compound  symmetry  case  observed  method  remark  result
Sn2Mo2S7Te  Cm  Ta substituting for Mo, 1 in 6  -  r²SCAN  -  lattice constant a 12.94 Å; lattice constant b 7.021 Å; lattice constant c 7.528 Å; mean distance from the doped site to its 7 nearest neighbours 2.635 Å; change in volume per atom 1.024 %
Ti2TaMn  P4/mmm  (110) surface, 8.4 Å film  -  MACE-MPA-0 (machine-learned potential)  -  surface energy 1.95 J/m²
monoclinic InAl$_{3}$Ga$_{2}$Se$_{5}$S  No. 8  -  -  r²SCAN-L  doubtful  mean electron effective mass 0.43 electron masses
1T-HfSe2  P-3m1  sheet, 4 layers  -  r²SCAN  -  electron affinity 5.02 eV
monoclinic Lu$_{2}$Si$_{2}$O$_{7}$  No. 12  substitutional cadmium impurity at the lutetium site ($\mathrm{Cd_{Lu}}$), 1 in 6  undoped Lu2Si2O7 (C2/m): optical gap 7.15 eV (10 K, exciton peak in synchrotron VUV luminescence excitation)  HSE  -  calculated widest gap near the Fermi level 5.583 eV; calculated gap between filled and empty levels 0.220 eV; net spin moment of the cell 1 μB; largest spin moment on one atom 0.265 μB
monoclinic MgLa$_{2}$Y  No. 12  neutral missing lanthanum atom ($\mathrm{V_{La}}$) (13-fold site), 32-atom cell  -  LDA  -  density of states within about 0.4 eV of the Fermi level 1.259 states/eV per atom
tetragonal Na$_{2}$CrO$_{4}$(100) surface  No. 121  5.5 Å film  -  r²SCAN+rVV10  -  electron affinity 3.25 eV
monoclinic MgCdHgTe$_{3}$  No. 8  -  -  MACE-MPA-0 (machine-learned potential)  -  lowest optical phonon at the zone centre (negative if imaginary) 29.61 cm⁻¹
monoclinic Sn$_{6}$Ge$_{7}$Si$_{3}$  No. 6  neutral tin on the germanium site ($\mathrm{Sn_{Ge}}$) (site 2 of 7), 32-atom cell  -  r²SCAN  -  mean outward shift of the defect site's first shell of neighbours 0.108 Å; largest shift of a host atom 0.139 Å
monoclinic HfTiGe$_{2}$O$_{8}$  No. 3  neutral interstitial hydrogen ($\mathrm{H_{i}}$), 24-atom cell, from the pure elements  -  MACE-MPA-0 (machine-learned potential)  -  formation energy -0.49 eV
cubic VWMoMn  No. 216  substitutional niobium impurity at the vanadium site ($\mathrm{Nb_{V}}$), 1 in 8  -  MACE-MPA-0 (machine-learned potential)  -  substitution energy 0.28 eV
tetragonal TaNi$_{3}$(100) surface  -  3.6 Å film  -  GGA-PBEsol  -  work function 4.68 eV
trigonal CuRhF$_{6}$  No. 163  neutral rhodium on the copper site ($\mathrm{Rh_{Cu}}$), 48-atom cell  -  GGA-PBEsol  -  net spin moment of the cell 10 μB; largest spin moment on one atom 0.773 μB
monoclinic TiSn$_{2}$Pt$_{2}$Se$_{10}$  No. 12  two-dimensional structure, 1 layer  -  rev-vdW-DF2  -  electron affinity 5.40 eV
Mg2ZnCd3SeSTe4  Cm  -  -  MACE-MPA-0 (machine-learned potential)  -  transverse speed of sound in a polycrystal 1.754 km/s; elastic Debye temperature 185.0 K
hexagonal URuSb  No. 189  substitutional platinum impurity at the ruthenium site ($\mathrm{Pt_{Ru}}$) (next to 3 Sb and 6 U), 1 in 9  -  MS1  doubtful: it includes the strain energy of another functional's geometry  substitution energy -0.31 eV